Calculations on PdPt7Ge2 (Cm) with DFT-r2SCAN yield a density of states within about 0.4 eV of the Fermi level of 0.520 states/eV per atom, a highest zone-centre vibration of the computed cell of 257.8 cm⁻¹ and an energy of mixing from Pd4Ge and Pt4Ge in the Cmmm structure of -6.466 meV/atom. Calculations on Al7P2Sb5 (R3m) with DFT-r2SCAN (remark: doubtful) yield a lattice thermal conductivity along the c axis at 300 K of 18.76 W/(m K). Calculations on Li2CdPbBr6 (R3) with DFT-PBEsol yield a static dielectric constant of 13.4. In experiments on LiO (P63/mmc), the highest zone-centre phonon is 790 cm⁻¹ (powder, Raman). With AM05, we obtain for dilithium peroxide (P4_2/mnm) (remark: without LO-TO splitting) a highest zone-center phonon frequency of 864 cm⁻¹. Calculations on Ga4N2AsSb (Pmm2) with PET-OMAD-S (machine-learned potential) (remark: without LO-TO splitting) yield a highest zone-center phonon frequency of 599 cm⁻¹. With DFT-PBEsol, we obtain for BeAg2SiO4 (I-4) a volume of 11.0 Å³ per atom. Calculations on In5P3AsSb (Cm) (ε_biax = +2.25% in the (001) plane, all other strains zero) with PET-MAD-S 1.6 (machine-learned potential) (remark: without LO-TO splitting) yield a highest zone-center phonon frequency of 305 cm⁻¹. Calculations on CdAg2SnTe4 (I-42m) with DFT-r2SCAN (remark: doubtful: two programs disagree under PBEsol) yield a lattice constant c of 13.03 Å. With DFT-r2SCAN, we obtain for MnCo5 (P-62m) a density of states within about 0.2 eV of the Fermi level of 0.792 states/eV per atom, a spin polarisation near the Fermi level of -65.87 % and a largest spin moment on one atom of 3.458 μB. Calculations on Na2LaYSe4 (P2/m) with DFT-PBEsol yield a static dielectric constant of 14.7. With HSEsol, we obtain for MgHgTe2 (P3m1) a calculated smallest direct gap of 0.904 eV. With DFT-r2SCAN, we obtain for Sr2CdSn3 (Cm) a formation energy of -0.54 eV per atom. With DFT-HSE06, we obtain for ScGa2 (Cmcm) a lowest optical phonon at the zone centre (negative if imaginary) of 41.67 cm⁻¹. With DFT-r2SCAN, we obtain for dichromium trisulfide (R-3c) a volume of 17.1 Å³ per atom. Calculations on HP1-silicon(IV) sulfide (P = 8 GPa) with r²SCAN50 yield a calculated band gap of 5.59 eV. Calculations on Cd3HgS2Se2 (R3m) (shear strain of +3.38% between the [0001] and [11-20] directions) with DFT-HSE06 yield a calculated band gap of 0.97 eV. When CdSe (phase not stated) is measured, the band gap is 1.7 eV (n-type electrode). With DSH, we obtain for CdSe (R3m) (-3% uniaxial strain along [1-100], other dimensions held) a calculated band gap of 1.72 eV. Calculations on SrPbSe2 (P4/mmm) with WC yield a formation energy of -1.44 eV per atom. With DFT-HSE06, we obtain for AlB2N3 (Imm2) (-1% [010] uniaxial strain) a calculated band gap of 4.49 eV. Calculations on MgHfZn (P4/nmm) with r²SCAN+SOC yield a formation energy of -0.12 eV per atom. Calculations on Be2Zn2TeSe3 (Pm) with HSE12 yield a calculated smallest direct gap of 2.644 eV. With DFT-PBEsol, we obtain for NiAs-type chromium(II) telluride (remark: without LO-TO splitting) a highest zone-center phonon frequency of 229 cm⁻¹. Calculations on Cd2Zn3S2Se3 (Imm2) (-1.5% [010] uniaxial strain) with DFT (LDA) yield an energy relative to the unstrained cell of 1.156 meV/atom and a uniaxial stress, positive in tension of -1.094 GPa. With PET-OMat-S (machine-learned potential), we obtain for ScAgSe2 (P-421m) a bulk modulus of 57 GPa. With SCAN+rVV10, we obtain for Tl2AsF5 (I4mm) a volume of 18.3 Å³ per atom. With DFT-r2SCAN, we obtain for MgMnSn (P4/nmm) (remark: without LO-TO splitting) a highest zone-center phonon frequency of 227 cm⁻¹. With DFT-PBEsol, we obtain for HfSi2C3 (Pmm2) an elastic Debye temperature of 486.5 K. In the lab, TiN (Fm-3m) shows a volume of 9.51 Å³/atom (diffraction). Calculations on zincblende titanium(III) nitride with GFN1-xTB (tight binding) yield a volume of 10.4 Å³ per atom. With DFT-PBEsol, we obtain for ScNbSi (P4/nmm) a volume of 18.1 Å³ per atom. With DFT-PBEsol, we obtain for Mg5SSe4 (Immm) a bulk modulus of 67 GPa. With r²SCAN+SOC, we obtain for Nb8AsP7 (Cmm2) (biaxial ε_∥ = -0.8%, (010) plane) a density of states within about 0.4 eV of the Fermi level of 0.219 states/eV per atom, an energy relative to the unstrained cell of 2.082 meV/atom and a mean in-plane stress, positive in tension of -2.617 GPa. Calculations on Pd3Cd (Pm-3m) with DFT-PBEsol yield a density of states within about 0.2 eV of the Fermi level of 0.948 states/eV per atom.